{"compound": "Ba2P", "space_group": "R-3m", "method": "DFT (LDA)", "lowest optical phonon at the zone centre (negative if imaginary) [cm⁻¹]": 74.73}
{"compound": "Al5P2As3", "space_group": "R3m", "system": "-1% biaxial strain in the (0001) plane", "method": "DFT-PBE", "volume [Å³ per atom]": 22}
{"compound": "portlandite (CaH2O2)", "system": "+4.5% biaxial strain in the (0001) plane", "method": "PBEsol+D3(BJ)", "calculated smallest direct gap [eV]": 3.737}
{"compound": "AlBAs2", "space_group": "P-6m2, #187", "method": "PBE0", "calculated band gap [eV]": 0.0}
{"compound": "tantalum nitride", "space_group": "P6_3/mmc, #194", "method": "DFT-r2SCAN", "remark": "without LO-TO splitting", "top optical phonon [cm⁻¹]": 683}
{"compound": "In8N5P3", "space_group": "P3m1, #156", "method": "PET-OMat-S (machine-learned potential)", "lowest optical phonon at the zone centre (negative if imaginary) [cm⁻¹]": 28.13}
{"compound": "AlCu", "space_group": "R-3m, #166", "system": "-0.5% biaxial strain in the (10-10) plane", "method": "EAM (force field)", "volume [Å³ per atom]": 13, "experiment": "unstrained AlCu (C2/m): volume 14.03 Å³/atom (diffraction)"}
{"compound": "Nb4AsP3", "space_group": "Pmm2, #25", "system": "-0.75% uniaxial strain along [010]", "method": "DFT-PBEsol", "energy relative to the unstrained cell [meV/atom]": 0.725, "uniaxial stress, positive in tension [GPa]": -1.798}
{"compound": "GaAlAsBi", "space_group": "I212121", "method": "DFT-PBEsol", "volume [Å³ per atom]": 27}
{"compound": "SnGeSiN4", "space_group": "Pm", "system": "+1.5% biaxial strain in the (100) plane", "method": "DFT-PBE", "remark": "doubtful", "hole mass (harmonic mean over directions) [m_e]": 1.522}
{"compound": "Si3Sb4", "space_group": "I-43d", "method": "DFT-PBE", "shear modulus (Hill average) [GPa]": 6.58, "Young's modulus (Hill average) [GPa]": 18.07, "elastic constant C11 [GPa]": 28.06, "elastic constant C12 [GPa]": 21.51, "elastic constant C44 [GPa]": 10.47}
{"compound": "Co2PtPd2Ni3", "space_group": "Pmm2, #25", "method": "EAM (force field)", "shear modulus (Hill average) [GPa]": 57.84, "Young's modulus (Hill average) [GPa]": 157.0, "Poisson's ratio (Hill average)": 0.357, "longitudinal speed of sound in a polycrystal [km/s]": 4.709, "transverse speed of sound in a polycrystal [km/s]": 2.221, "elastic Debye temperature [K]": 321.3}
{"compound": "L21 AuAgZn2", "system": "+0.8% biaxial strain in the (001) plane", "method": "DFT-PBE", "remark": "doubtful", "energy relative to the unstrained cell [meV/atom]": -0.422}
{"compound": "m-zirconium dioxide", "method": "DFT-PBE", "shear modulus (Hill average) [GPa]": 86.10, "Young's modulus (Hill average) [GPa]": 224.2, "Poisson's ratio (Hill average)": 0.302, "longitudinal speed of sound in a polycrystal [km/s]": 7.309, "transverse speed of sound in a polycrystal [km/s]": 3.895, "experiment": "shear modulus 97 GPa (monoclinic, polycrystal, extrapolated to zero porosity), Young's modulus 241 GPa (monoclinic), Poisson's ratio 0.3 (monoclinic, ceramic); ZrO2 (phase not stated): longitudinal speed of sound 7020 m/s, or 7.02 km/s (ceramic, sample density 5.70 g/cm3), transverse speed of sound 3660 m/s, or 3.66 km/s (ceramic, sample density 5.70 g/cm3)"}
{"compound": "cubic lanthanum titanium trioxide", "space_group": "Pm-3m, #221", "system": "-2.4% biaxial strain in the (001) plane", "method": "optB88-vdW", "volume [Å³ per atom]": 12, "experiment": "unstrained LaTiO3 (Pm-3m): volume 12.05 Å³/atom (diffraction)"}
{"compound": "SnGe5C2", "space_group": "P3m1, #156", "method": "MACE-MPA-0 (machine-learned potential)", "remark": "doubtful: it includes the strain energy of another functional's geometry", "energy of formation [eV per atom]": 1.0}
{"compound": "K2NiF4-type Ca2SiO4", "space_group": "I4/mmm", "method": "SevenNet-0 (machine-learned potential)", "energy relative to the Pnma structure [meV/atom]": 188.5}
{"compound": "B2NP", "space_group": "P-6m2, #187", "method": "PBE+D3", "mean electron mass [electron masses]": 0.10}
{"compound": "monoclinic WO3", "space_group": "P21/c", "system": "+2% biaxial strain in the (001) plane, other dimensions held", "method": "DFT-PBEsol", "remark": "doubtful", "hole mass (harmonic mean over directions) [m_e]": 1.747}
{"compound": "CoNiSi4", "space_group": "P4/mmm", "system": "+1.5% biaxial strain in the (001) plane", "method": "GFN1-xTB (tight binding)", "volume [Å³ per atom]": 14}
{"compound": "galena (PbS)", "space_group": "Fm-3m", "method": "DFT-r2SCAN", "volume [Å³ per atom]": 26, "experiment": "volume 25.98 Å³/atom (200 K, diffraction)"}
{"compound": "RuRh3Co2", "space_group": "C2/m, #12", "system": "+2.4% biaxial strain in the (001) plane, other dimensions held", "method": "SevenNet-l3i5 (machine-learned potential)", "energy relative to the unstrained cell [meV/atom]": 22.84, "mean in-plane stress, positive in tension [GPa]": 10.81}
{"compound": "MgZnO2", "space_group": "Cm, #8", "system": "Cm order with 44% unlike pairs", "method": "WC", "energy relative to the Cm order with 56% unlike pairs [meV/atom]": 1.701}
{"compound": "W3MoS2Se6", "space_group": "P3m1, #156", "method": "CHGNet 0.3.0+D3(BJ) (machine-learned potential)", "volume [Å³ per atom]": 19}